Simulation summary

PBEsol run on jadarite NaLiHSiB3O8 finished: bulk elastic modulus = 55 GPa
MS2 run on aluminum arsenide finished: bulk elastic modulus = 77 GPa; vs measured: bulk modulus 77 GPa (zincblende)
r2SCAN+U, Reuss's bound at 300 K run on LuMnO3 (P63cm) finished: bulk elastic modulus = 166 GPa
optB88-vdW, Reuss's bound, as under hydrostatic pressure run on rhombohedral cuprous chromite (R-3m) finished: bulk elastic modulus = 136 GPa; vs measured: bulk modulus 156 GPa (delafossite, rhombohedral, powder, high-pressure XRD)
PBE run on hexagonal thallium (P6_3/mmc) finished: bulk elastic modulus = 27 GPa; vs measured: bulk modulus 36.6 GPa (piston-cylinder compression)
B3LYP run on orthorhombic lithium metagermanate (Cmc2_1) finished: bulk elastic modulus = 70 GPa
PET-MAD, Reuss's bound at 300 K, on a structure that the potential relaxed and DFT didn't run on cubic yttrium oxide (Ia-3) finished: bulk elastic modulus = 138 GPa; vs measured: bulk modulus 146 GPa (powder, equation of state)
B3LYP run on orthorhombic Fe4O5 (Cmcm) finished: bulk elastic modulus = 176 GPa; vs measured: bulk modulus 201 GPa (high-pressure Fe4O5, powder, 300 K, synchrotron XRD in diamond-anvil cell)
OFR2 run on Au (Fm-3m) finished: bulk elastic modulus = 166 GPa; vs measured: bulk modulus 166 GPa (fcc)
PBE0 run on cubic sodium sulfide finished: bulk elastic modulus = 30 GPa; vs measured: bulk modulus 49.4 GPa (antifluorite, isothermal, literature value used as model input)
RPA run on chalcopyrite copper gallium telluride, geometry from r2SCAN plus rVV10 nonlocal correlation finished: bulk elastic modulus = 54 GPa; vs measured: bulk modulus 44 GPa (chalcopyrite)
revTPSS run on magnesium aluminate spinel (Fd-3m) finished: bulk elastic modulus = 190 GPa; vs measured: bulk modulus 196.9 GPa (spinel, single crystal, 298 K, adiabatic)
r2SCAN0 run on hafnium nickel tin half-Heusler finished: bulk elastic modulus = 147 GPa
r2SCANh run on akermanite dicalcium magnesium disilicate finished: bulk elastic modulus = 99 GPa; vs measured: bulk modulus 93.5 GPa (powder, synchrotron X-ray diffraction)
r2SCAN+U run on perovskite potassium nickel trifluoride (Pm-3m) finished: bulk elastic modulus = 86 GPa; vs measured: bulk modulus 85.07 GPa (cubic perovskite, 298 K, adiabatic, from single-crystal elastic constants, ultrasonic pulse)
rVV10 run on ferroelectric lithium niobate finished: bulk elastic modulus = 114 GPa; vs measured: bulk modulus 112 GPa